Simulation summary

| Formula | Symmetry | Method | Volume [Å³ per atom] | experiment |
|---|---|---|---|---|
| ZrPtGe (zirconium platinum germanide) | Pnma, #62 | HSEsol | 16.6 | volume 16.91 Å³/atom (295 K, diffraction) |